| crystal | symmetry | system | theory | remark | result | experiment |
|---|---|---|---|---|---|---|
| Ge7C | Pmm2 | - | r2SCAN | - | cell volume per atom 19.8 Å^3/atom | - |
| scheelite-type calcium molybdenum oxide | I41/a, tetragonal | - | HSE06+BSE | - | E_b^exc of the direct-exciton ground state 1.619 eV; spectral position of the lowest-energy bright exciton 3.393 eV; n at 589 nm including e–h interaction 2.111 | refractive index = 1.974 (powellite, tetragonal, at 589 nm) |
| Ni5Y2Si2 | P4/mmm, tetragonal | - | r²SCAN+rVV10 | - | cell volume per atom 14.4 Å^3/atom | - |
| CaPuO4 | R-3m | - | r2SCAN | doubtful | density of states within about 0.2 eV of the Fermi energy 0.535 states/eV per atom; spin polarization around the Fermi energy 100 % | - |
| titanium(III) oxybromide | Pmmn, orthorhombic | - | PBEsol+DMFT | - | largest local d moment surviving at long times in the paramagnet 0.227 Bohr magnetons; largest instantaneous d-shell moment m_inst 1.389 Bohr magnetons; quasiparticle mass enhancement 1.397 | - |
| Sn4CuAu2 | C2/m, monoclinic | at 2 GPa | r2SCAN | - | lattice parameter a 12.68 angstrom; lattice parameter b 4.149 angstrom; c 7.020 angstrom; crystal density 10.07 g cm⁻³; average distance from each atom to its closest neighbor 2.677 angstrom; shortest bond length from Sn to its first coordination sphere 2.686 angstrom | - |
| PdTi2S6 | P-1, triclinic | - | GLLB-SC | doubtful | electron effective mass m* 0.57 m_0 | - |
| BaWPO6 | P312 | - | SCAN | - | density of states within about 0.2 eV of the Fermi energy 0.329 states/eV per atom | - |
| Li8WSe3O16 | P2 | - | LDA | - | electron effective mass m* 1.05 m_0 | - |
| CsHI2 | I4/mcm, tetragonal | - | PBEsol | - | orientationally averaged effective hole mass (harmonic average) 0.821 m_0; VRH shear modulus G 4.33 GPa; Young's modulus E in the Hill approximation 11.22 GPa; elastic stiffness c11 15.27 GPa; elastic stiffness c12 8.21 GPa | - |
| ordered GaP0.5As0.5 | Cm, monoclinic | (010)-plane biaxial strain: +2% | r2SCAN | doubtful | total (electronic + ionic) dielectric constant 12.9 | - |
| Zr3S2Se4 | P3m1, trigonal | - | mBEEF | doubtful: it includes the strain energy of another functional's geometry | formation enthalpy -1.53 eV/atom | - |
| wurtzite AlAs | P63mc | -2% uniaxial strain along [0001] | rVV10 | - | cell volume per atom 23.6 Å^3/atom | unstrained AlAs (F-43m): volume = 22.67 Å³/atom (diffraction) |
| Cu2LuMg | Cmcm, orthorhombic | - | r2SCAN | - | formation enthalpy -0.13 eV/atom | - |
| antiperovskite SnCa3O | - | (110)-plane biaxial strain: -1.5% | WC | - | strain energy 4.711 meV/atom; average in-plane stress (σ_xx + σ_yy)/2 (tensile > 0) -2.340 GPa | - |
| uranic oxide | P212121, orthorhombic | - | r2SCAN | doubtful: two programs disagree under PBEsol | average distance from each atom to its closest neighbor 1.934 angstrom; shortest bond length from U to its first coordination sphere 1.839 angstrom; longest U bond length in the first coordination shell 1.864 angstrom | - |